DFT results

zirconium titanium palladium silicide (Zr₂TiPdSi₄) (#6); SevenNet-0 (machine-learned potential) (remark: doubtful: it relaxed to a cell whose proportions differ from the given one's by over 8%); bulk modulus: 128 GPa
KSbO3 (R-3); DFT-PBEsol; highest zone-centre vibration of the computed cell: 635.4 cm⁻¹
Ir-Ni-Au compound IrNi₂Au (#47), (1 1 0) surface, t_film = 4.3 Å; DFT-PBE; mean distance to the nearest neighbour: 2.547 Å; distance between the film's outermost nuclei: 2.466 Å; shortest distance between two atoms: 2.501 Å
tetragonal SrTiO3 (I4/mcm), (100) surface, 5.5 Å film; DFT-r2SCAN; ionization energy: 5.7 eV; vs experiment: SrTiO3 (cubic perovskite, Pm-3m): ionisation energy = 7.5 eV ((001) face, photoelectron spectroscopy)
beta-MgCl2 (P-3m1), neutral Li interstitial, 27-atom cell; PBE+D3(BJ); largest shift of a host atom: 0.262 Å
sodium lithium gallium hydride (NaLiGaH₂) (#107), Zn_{Ga} defect, 1-in-5 replacement; DFT-PBE; lattice constant a: 2.993 Å; lattice constant c: 14.52 Å; change in volume per atom: -0.335 %
baddeleyite-type TiO2 (P21/c); DFT-PBE; lattice constant a: 4.855 Å; lattice constant b: 4.905 Å; lattice constant c: 5.105 Å; density: 4.434 g/cm³; mean distance to the nearest neighbour: 1.907 Å; β of the conventional cell: 100.3 °; vs experiment: density = 4.72 g/cm³ (akaogiite)
Co-Cu compound Co₆Cu (#166); EAM (force field); elastic constant C44: 51.69 GPa; Poisson's ratio (Hill average): 0.336; longitudinal speed of sound in a polycrystal: 5.292 km/s; transverse speed of sound in a polycrystal: 2.629 km/s; elastic Debye temperature: 392.0 K
Au-Cu-Sn compound Au₂CuSn (#99), (1 1 0) surface, t_film = 5.0 Å; DFT-PBEsol; mean distance to the nearest neighbour: 2.716 Å; distance between the film's outermost nuclei: 2.764 Å; shortest distance between two atoms: 2.651 Å
C15 NbCo₂, neutral Nb_{Co} defect, supercell of 24 atoms, under niobium-rich conditions; DFT (LDA) (remark: doubtful: it includes the strain energy of another functional's geometry); formation energy: -0.2 eV
iron silicide (Fe₂Si) (#139), (0 0 1) surface, t_film = 13.2 Å; WC; work function: 4.6 eV
YScIn₂AlN₅ (#44); SevenNet-l3i5 (machine-learned potential); highest zone-centre vibration of the computed cell: 627.1 cm⁻¹
hafnium zirconium oxide (HfZrO₄) (#115), F_{O} defect (next to 2 Hf), with 25% fluorine; DFT-PBE (remark: doubtful); net spin moment of the cell: 0.102 μB; largest spin moment on one atom: 0.038 μB
Al₈Se₅S₃ (#156); r2SCAN+D3(BJ); lattice constant a: 3.673 Å; lattice constant c: 32.46 Å
TlGaPAs (R3m), (11-20) surface, 6.2 Å film; PBE+D3(BJ); ionization energy: 5.0 eV
Mg2SnGeO6 (R3), neutral Mg-on-Ge antisite, 40-atom cell; DFT-PBEsol; net spin moment of the cell: 1.999 μB; largest spin moment on one atom: 0.171 μB